crystal & symmetry & system & method & remark & result & expt. \\
\hline
GaB$_4$As$_3$PSb & P1, No. 1 & at 3 GPa & mTASK & doubtful & effective mass of electrons 0.29 m_e & - \\
cadmium tin zinc telluride CdSnZn$_2$Te$_4$ & I$\bar{4}$, No. 82 & - & LDA & doubtful: it includes the strain energy of another functional's geometry & formation energy -0.19 eV/atom & - \\
magnesium ruthenium hydride Mg$_2$RuH$_6$ & Fm$\bar{3}$m, No. 225 & at 3 GPa & HSE06 & - & unit-cell edge length a 6.504 Å; D$_{calc}$ 3.760 g cm⁻³; mean distance to the closest neighbouring atom 1.805 Å; min. Mg–1NN distance 2.300 Å; longest Mg–X distance (X = first-shell neighbor) 2.300 Å; volume change -3.299 % & - \\
ZrCrPt$_6$ intermetallic & P4/mmm, No. 123 & on the lattice of VCrPt6 & r2SCAN & - & magnetization M 0.41 Bohr magnetons per atom & - \\
Ti$_2$In intermetallic & Cmcm, No. 63 & - & HSE06 & - & electronic density of states near the Fermi level (within about 0.2 eV) 0.508 states/eV per atom & - \\
C6H3I3 & P212121 & at 1.5 GPa & r²SCAN+D3(BJ) & - & cell volume per atom 16.7 Å³/atom & C6H3I3 (P212121) at ambient pressure: volume = 18.62 Å³/atom (161 K, diffraction) \\
hafnium tantalum carbide Hf$_4$TaC$_5$ & I4/m, No. 87 & - & MS0 & doubtful: it includes the strain energy of another functional's geometry & formation energy -0.89 eV/atom & - \\
MgHg$_3$S$_2$Se$_2$ & R3m, No. 160 & - & r2SCAN & without LO-TO splitting & maximum zone-center phonon frequency (no LO-TO splitting) 297 cm⁻¹ & - \\
L21 FeNi$_2$Ga & - & spins parallel & r2SCAN & - & magnetization M 0.95 Bohr magnetons per atom & FeNi2Ga (orthorhombic martensite): saturation moment per atom = 0.792 μB (5 K) \\
GaAlPSb & P3m1, No. 156 & - & PET-OMAD-S (machine-learned potential) & - & formation energy -0.19 eV/atom & - \\
scandium silicide ScSi$_2$ & Cmcm, No. 63 & +4.5% shear strain between [010] and [100] & HSE06 & - & calculated band gap E$_g$ 0.00 eV & - \\
Sn2SSe3 & Cm & - & QSGW & - & calculated smallest valence-to-conduction band gap at the same k-point 3.328 eV & - \\
Pb2CdCl6 & P-31m & - & r²SCAN+rVV10 & - & effective mass of electrons 0.67 m_e & - \\
Ba$_6$MgAg intermetallic & I4/mmm, No. 139 & - & r²SCAN+SOC & - & formation energy -0.04 eV/atom & - \\
Hf$_4$PbSe$_8$Te$_2$ & P3m1, No. 156 & - & r²SCAN+rVV10 & - & cell volume per atom 26.9 Å³/atom & - \\
C6H6BIO2 & P-1 & - & optB88-vdW & - & calculated smallest valence-to-conduction band gap at the same k-point 3.347 eV & - \\